DFT results

Calculations on a two-dimensional crystal of GeBiSbTe4 with DFT-r2SCAN (remark: doubtful) yield an ionization potential of 5.3 eV. With PET-OMat-S (machine-learned potential), we obtain for AuCo2BiO4 (gold cobalt bismuth oxide) (C2/m) (-2% (001) biaxial strain) a strain energy of 10.15 meV atom⁻¹ and a half-trace of the in-plane stress tensor (compression negative) of -6.693 GPa. Calculations on H4NF-I (+6.75% [1-100]/[0001] shear strain) with HSE06@PBE yield a calculated Eg of 8.0 eV. With GFN1-xTB (tight binding), we obtain for ordered Ge0.25Sn0.75 (P-4m2) a VRH shear modulus G of 19.10 GPa, a modulus of elasticity (Hill average) of 51.98 GPa, a single-crystal elastic constant C11 of 91.22 GPa, a single-crystal elastic constant C12 of 43.55 GPa, a single-crystal elastic constant C13 of 53.24 GPa and a single-crystal elastic constant C33 of 77.82 GPa. Calculations on rocksalt ZrN (+1% (001) biaxial strain) with PET-OMAD-S (machine-learned potential) yield a volume per atom of 12 Å^3/atom. Measurements on unstrained ZrN (Fm-3m) find a volume of 11.99 Å³/atom (diffraction). Calculations on SrPbF4 (strontium lead fluoride) (P4/nmm) with PBE+D3(BJ) yield a calculated Eg of 4.2 eV. With DFT-PBEsol, we obtain for ScTaBO (P-6m2) a volume per atom of 12 Å^3/atom. Calculations on 1T-PtSe2 (P-3m1) (+2.4% (0001) biaxial strain) with DFT (LDA) yield a volume per atom of 19 Å^3/atom. Experiment gives unstrained PtSe2 (P-3m1) a volume of 20.18 Å³/atom (diffraction). With DFT-PBE, we obtain for V2Ni21B6 (vanadium nickel boride) (Fm-3m) a maximum local spin moment of 0.000 μB. Calculations on In2GaAlO4 (indium gallium aluminum oxide) (P-3m1) with DFT-PBEsol yield a bulk modulus B0 of 149 GPa. Calculations on a two-dimensional crystal of ordered Cd0.5Zn0.5Cl2 with GLLB-SC yield a calculated minimum direct band gap of 6.662 eV. With DFT-PBE, we obtain for TlO4Cl (F-43m) a cell length a of 7.803 Å, a volumetric mass density of 4.248 g/cm^3, an average nearest-neighbor distance ⟨dNN⟩ of 1.773 Å, a shortest center-to-vertex distance in the O coordination polyhedron of 1.472 Å and a distance from O to its farthest first-shell neighbor of 1.472 Å. Experimentally, it has a = 7.7 Å (cubic KClO4 type, form stable above 266 C). Experimentally, TlO4Cl (rhombic, Pnma) has a density of 4.959 g/cm³ (298 K). With DFT-PBEsol, we obtain for NdLa intermetallic (R-3m) (under biaxial strain of +1.5% in the (0001) plane, other dimensions fixed) a N(E) within ~0.2 eV of EF of 8.138 states/eV per atom, an average electron speed at the Fermi level of 0.670 10⁵ m/s, a spin polarization P close to the Fermi level of 82.42 % and a maximum local spin moment of 3.527 μB. With DFT-PBE, we obtain for Nb4CN3 (R-3m) (+1.5% [0001]/[1-100] shear strain) a N(E) within ~0.2 eV of EF of 0.422 states/eV per atom. With DFT (LDA), we obtain for MnFePtPd (Pmmm) (remark: not the ground state) a volume per atom of 13 Å^3/atom. With DFT-PBEsol, we obtain for Al3PAsSb (Imm2) a ΔEf of -0.3 eV atom⁻¹. With BLYP, we obtain for W2V2Se3Te5 (P3m1) a total magnetic moment per atom of 0.1 μ_B/atom. With MACE-MPA-0+D3(BJ) (machine-learned potential), we obtain for InGaPAs (Pmm2) (-1.5% (001) biaxial strain) a strain energy of 2.777 meV atom⁻¹ and a half-trace of the in-plane stress tensor (compression negative) of -1.252 GPa. Calculations on ZrSi5C6 (P3m1) with DFT-HSE06 yield a calculated minimum direct band gap of 1.314 eV. Calculations on SrZrO3 (Pm-3m) (at 5 GPa) with DFT-PBEsol yield a bulk modulus B0 of 186 GPa. In experiments on SrZrO3 (Pnma) at ambient pressure, the bulk modulus is 157 GPa (powder, quoted from McKnight et al. and Knight and Bull). Calculations on ScHf2TaO8 (I-4) (+1% biaxial strain in the (001) plane) with DFT-PBEsol (remark: doubtful) yield a directionally averaged hole effective mass (harmonic mean) of 1.740 mₑ. Calculations on Pt (Fm-3m) with DFT-PBEsol yield a volumetric mass density of 21.57 g/cm^3, an average nearest-neighbor distance ⟨dNN⟩ of 2.769 Å, a cell length a of 3.916 Å and an average distance from the Pt site to its 12 nearest neighbors of 2.769 Å. Measurements on Pt (Fm-3m) find a density of 21.45 g/cm³ (pure) and a = 3.92 Å (fcc). Calculations on ordered Hf0.5Ti0.5I4 (P2) (+1% [100] uniaxial strain) with DFT-PBE (remark: doubtful) yield an effective mass of electrons of 2.33 mₑ. With DFT-PBEsol, we obtain for Co6PtNi (P4/mmm) a N(E) within ~0.2 eV of EF of 1.114 states/eV per atom, a spin polarization P close to the Fermi level of -69.37 % and a maximum local spin moment of 1.685 μB. Calculations on In4P2AsSb (Pmm2) (+2.25% [010] uniaxial strain) with PET-OMAD-S (machine-learned potential) yield a volume per atom of 28 Å^3/atom. Calculations on ordered Sn0.5Si0.5O2 (P2) with MACE-MPA-0 (machine-learned potential) yield a ΔEf of -2.2 eV atom⁻¹. With DFT-PBEsol, we obtain for half-Heusler MnPtSn (F-43m) (remark: without LO-TO splitting) an ω_max(Γ) of 180 cm^-1. With DFT-PBEsol, we obtain for Ag3In2Sn intermetallic (P4/mmm) (+1.5% [100] uniaxial strain) a N(E) within ~0.2 eV of EF of 0.375 states/eV per atom and a uniaxial stress (+ tensile, − compressive) of 0.685 GPa. Calculations on Sc2Ag5Al intermetallic (R-3m) with PET-OMat-S (machine-learned potential) yield a ΔEf of -0.3 eV atom⁻¹. With DFT-PBEsol, we obtain for SrCaMn2Bi4 intermetallic (P4mm) (+1.2% [100] uniaxial strain) (remark: not the ground state) a spin polarization P close to the Fermi level of -18.61 %, a maximum local spin moment of 3.778 μB, a strain energy of 0.668 meV atom⁻¹ and a uniaxial stress (+ tensile, − compressive) of 0.666 GPa. Calculations on SnHg2Se2Te (Immm) with DFT-PBEsol yield a volume per atom of 25 Å^3/atom. With DFT-PBE, we obtain for VSnO4 (vanadium tin oxide) (Pnc2) a total magnetic moment per atom of 0.2 μ_B/atom.